When Ga$_2$Co$_2$LaB (space group P4/mmm, tetragonal) is calculated with PBEsol, the polycrystalline transverse sound velocity is 3.228 km s⁻¹ and the θ$_D$^el is 435.5 K.
When RuTi$_3$CN$_3$ (space group R3m, rhombohedral) is calculated with HSE06, the calculated E$_g$ is 0.00 eV.
When AlPt$_2$ZrCa (space group I$\bar{4}$m2, tetragonal) is calculated with r2SCAN, the E$_{form}$ is -1.02 eV per atom.
When Co4Hf3Ga (space group Im-3m) is calculated with HSE06, the E$_{form}$ is -0.44 eV per atom.
We ran HISS on SnRhZrNa (space group F$\bar{4}$3m, cubic) and found that its maximum zone-centre vibrational frequency of the computational cell is 304.1 cm-1.
When ε1-Cu$_3$Ge ((010) biaxial strain, ε$_∥$ = +3%, ε$_⊥$ = 0) is calculated with MS1, the N(E) within ~0.2 eV of E$_F$ is 0.287 states/eV per atom.
When In$_2$Zn$_2$NiPdTi$_2$ (space group P$\bar{4}$m2, tetragonal) is calculated with HSE06, the calculated E$_g$ is 0.00 eV.
When BiCaBaSbO$_6$ (space group R3, rhombohedral) is calculated with HSE06 (remark: doubtful: it includes the strain energy of another functional's geometry), the mixing energy relative to Ca$_2$BiSbO$_6$ and Ba$_2$BiSbO$_6$ in the R$\bar{3}$ structure is 23.49 meV atom⁻¹.
We ran TM on TaAsO (space group P2$_1$/c, monoclinic) and found that its E$_{form}$ is -1.29 eV per atom.
We ran BLYP on spinel Mg$_2$GeO$_4$ (+1.5% uniaxial strain parallel to [001]) and found that its average volume per atom is 10.7 Å³ per atom. Experimentally, unstrained Mg2GeO4 (Fd-3m) has a volume of 10.01 Å³/atom (diffraction).
We ran PET-OMat-S (machine-learned potential) on Co4Ga3Ge (space group P4/mmm) (+0.5% uniaxial strain along [110]) and found that its E$_{strained}$ − E$_{unstrained}$ is 0.099 meV atom⁻¹ and its σ (uniaxial, tension positive) is 0.577 GPa.
We ran r2SCAN on Al$_3$NiRu$_2$ (space group P$\bar{3}$m1, trigonal) ((0001)-plane biaxial strain: +1.5%) and found that its N(E) within ~0.2 eV of E$_F$ is 0.223 states/eV per atom, its E$_{strained}$ − E$_{unstrained}$ is 7.623 meV atom⁻¹ and its average of the two in-plane principal stresses (tension taken as positive) is 6.251 GPa.